First-principles data

Q: What does r²SCAN give for the (110) surface of ZrNb2Mo (P4/mmm) (9.1 Å film)?
A: The specific surface energy is 2.02 J/m^2.

Q: What does r2SCAN+D3(BJ)-ATM give for Cd₂ZnSe₃ (P3m1)?
A: The computed widest band gap in the vicinity of the Fermi level is 1.144 eV and the computed occupied-unoccupied gap is 1.144 eV.
Experiment gives Cd2ZnSe3 (alloy, P63mc) a band gap of 1.99 eV (295 K, photoluminescence).

Q: What does RS-DDH give for Hg substituting for Cd (next to 2 S and 2 Se) in Cd3ZnS3Se (Amm2) (1 in 12)?
A: The computed widest band gap in the vicinity of the Fermi level is 1.835 eV and the computed occupied-unoccupied gap is 1.835 eV.

Task: estimate the PBEsol result for Co₄PtNi₂ (R3m).
Answer: density of states within about 0.2 eV of the Fermi energy 1.163 states/eV per atom, spin polarization P close to the Fermi level -72.60 % and highest spin magnetic moment among all atomic sites 1.805 Bohr magnetons

Task: estimate the PBEsol result for YbNbO₄ (I4₁/amd).
Answer: average volume per atom 13.8 Å³/atom

Q: What does r²SCAN give for the Lu(Sc) defect in ScVFe₄ (F4̄3m) (site fraction 1/4) (remark: doubtful)?
A: The density of states within about 0.4 eV of the Fermi energy is 0.732 states/eV per atom, the spin polarization P close to the Fermi level is -39.61 %, the M_tot per cell is 24.87 Bohr magnetons and the highest spin magnetic moment among all atomic sites is 2.666 Bohr magnetons.

Q: What does PET-MAD-S 1.6 (machine-learned potential) give for Zr4IrPt (P4/mcc)?
A: The formation energy is -0.77 eV per atom.

Q: What does HISS give for a neutral Se vacancy (site 3 of 3) in a sheet of Hf2Pt2S3Se5 (36-atom cell)?
A: The computed widest band gap in the vicinity of the Fermi level is 1.049 eV.

Task: estimate the PBEsol+SOC result for the (100) surface plane of Pu₂Rh₂In (P4/mbm) (film 3.7 angstroms in thickness).
Answer: specific surface energy 1.50 J/m^2

Task: estimate the PET-OMAD-S (machine-learned potential) result for RbGaSbH (P3m1).
Answer: lowest Γ-point phonon frequency excluding acoustic modes (imaginary reported as negative) 70.52 cm^-1

Q: What does PET-OMat-S (machine-learned potential) give for the (101) surface of CaTaGe (P4/nmm) (3.6 Å film)?
A: The specific surface energy is 1.45 J/m^2.

Q: What does r²SCAN give for TiW₂Mn (P4/nmm)?
A: The formation energy is -0.02 eV per atom.

Q: What does PET-OMat-S (machine-learned potential) give for ordered LaAs₀.₅Sb₀.₅ (P4/mmm)?
A: The isotropic shear modulus μ (Hill approximation) is 30.50 GPa, the Young's modulus E in the Hill approximation is 77.17 GPa, the C11 is 93.83 GPa, the C12 is 53.26 GPa, the C13 is 17.06 GPa and the C33 is 130.9 GPa.

Task: estimate the r²SCAN result for a (112̄0)-oriented film of NbInS₂ (film thickness ~8 Å).
Answer: vacuum work function 4.07 eV

Q: What does r²SCAN give for RhAuP₂O₈ (C2/m)?
A: The cell parameter a is 7.977 angstrom, the b lattice parameter is 5.198 angstrom, the c is 6.930 angstrom, the mass density is 5.680 g/cm^3, the average nearest-neighbour interatomic distance is 1.610 angstrom and the avg. distance from Au to its 2 NNs is 2.000 angstrom.

Q: What does r2SCAN+D3(BJ) give for a two-dimensional structure of HfSnS₄ (Pmc2₁) (2-layer stack)?
A: The IP is 6.91 eV.